Simulation summary

Formula & Symmetry & Case & Functional & Remark & Result & expt. \\
\hline
Sn2NbS6 & C2/m & +3% axial strain in the [001] direction & rev-vdW-DF2 & - & average volume per atom 22.6 Å3/atom & - \\
Mn13Co2 & C2/m & at 2.5 GPa & CHGNet 0.3.0 (machine-learned potential) & - & average volume per atom 10.5 Å3/atom & - \\
In2O3 & Cmc2_1 & -1.5% (001) biaxial strain & GW (G₀W₀@HSE06) & - & calculated E_gap 3.50 eV & unstrained In2O3 (cubic, Ia-3): band gap = 2.8 eV \\
A15 Ta & - & - & EAM (force field) & - & average volume per atom 18.5 Å3/atom & Ta (P-421m): volume = 18.34 Å³/atom (diffraction) \\
CTe2 & P42/mnm & - & optB88-vdW & - & average volume per atom 37.0 Å3/atom & - \\
PMCA Ag2ZnSnS4 & P-42m & P-42m order with 67% unlike pairs & PBEsol & - & average volume per atom 22.2 Å3/atom & - \\
Zn3Be2Se3Te2 & R3m & - & PBEsol & - & ΔE_f -0.53 eV/atom & - \\
ZnPt6Re & P4/mmm & - & SevenNet-0 (machine-learned potential) & - & VRH shear modulus G 46.88 GPa; E_Hill 132.4 GPa; C11 294.9 GPa; C12 227.8 GPa; C13 229.5 GPa; C33 291.3 GPa & - \\
CuCrZr & P4/nmm & - & WC & not the ground state; doubtful & D(E) averaged from about 0.2 eV below to about 0.2 eV above E_F 1.185 states/eV per atom & - \\
In2CoS4 & I-4 & - & vdW-DF2 & doubtful: it includes the strain energy of another functional's geometry & ΔE_f -0.61 eV/atom & - \\
YClAt2 & R3m & - & rev-vdW-DF2 & - & average volume per atom 35.8 Å3/atom & - \\
C2H4Sb4 & Cc & 3 GPa & revM06 & - & calculated E_gap 1.65 eV & - \\